First-principles data

r2SCAN meta-GGA gives HfTaNbC3 (Imm2) (-1% uniaxial strain along [100]) (remark: without LO-TO splitting) an ω_max(Γ) of 654 cm-1.
DFT (PBEsol) gives tetragonal Zr3Au2Ga (P4/mmm, No. 123) (remark: without LO-TO splitting) an ω_max(Γ) of 219 cm-1.
r2SCAN+D3(BJ) gives 3R-NbS2 (+2.25% shear strain between [11-20] and [1-100]) (remark: without LO-TO splitting) an ω_max(Γ) of 392 cm-1. When unstrained NbS2 (3-layer polytype, R3m) is measured, the highest zone-centre phonon is 450 cm⁻¹ (Raman spectroscopy).
PET-OMat-S (machine-learned potential) gives monoclinic GaAl3PAs3 (Cm, No. 8) (on the lattice of GaAl3PSb3) (remark: without LO-TO splitting) an ω_max(Γ) of 318 cm-1.
MEAM (force field) predicts that orthorhombic Nb (Fddd, No. 70) (remark: doubtful: it relaxed to a cell whose proportions differ from the given one's by over 8%; without LO-TO splitting) has an ω_max(Γ) of 98 cm-1.
DFT (PBEsol) predicts that tetragonal Mo2Al3 (P4/m, No. 83) (remark: without LO-TO splitting) has an ω_max(Γ) of 440 cm-1.
r2SCAN meta-GGA predicts that tetragonal LuZnAsO (P4/nmm, No. 129) (remark: without LO-TO splitting) has an ω_max(Γ) of 531 cm-1.
r2SCAN meta-GGA gives hexagonal diamond Sn (-1% biaxial strain in the (0001) plane) (remark: without LO-TO splitting) an ω_max(Γ) of 196 cm-1. Experiment gives unstrained Sn (beta-Sn, body-centred tetragonal, I41/amd) a highest zone-centre phonon of 125.1 cm⁻¹ (300 K, Raman scattering).
DFT (PBEsol) gives cubic KNa2Sb (Fm-3m, No. 225) (-0.8% biaxial strain in the (001) plane) (remark: without LO-TO splitting) an ω_max(Γ) of 149 cm-1.
DFT (PBEsol) gives orthorhombic SrCu2O3 (Pmmn, No. 59) (remark: without LO-TO splitting) an ω_max(Γ) of 620 cm-1.
r2SCAN meta-GGA predicts that tetragonal Ti4CrC4 (I4/m, No. 87) (remark: without LO-TO splitting) has an ω_max(Γ) of 717 cm-1.
DFT (PBEsol) predicts that cubic VRhCo4 (F-43m, No. 216) (remark: doubtful; without LO-TO splitting) has an ω_max(Γ) of 425 cm-1.
HSE06 hybrid DFT gives NbRuNiAl (I-4m2) (remark: without LO-TO splitting) an ω_max(Γ) of 342 cm-1.
DFT (PBEsol) gives Hf6N2O (P-31m) (at 7.5 GPa) (remark: without LO-TO splitting) an ω_max(Γ) of 563 cm-1.
DFT (PBEsol) gives hexagonal Pt3InSb (P-6m2, No. 187) (remark: without LO-TO splitting) an ω_max(Γ) of 209 cm-1.
DFT (PBEsol) predicts that cubic Ca2Ir (Fm-3m, No. 225) (remark: without LO-TO splitting) has an ω_max(Γ) of 212 cm-1.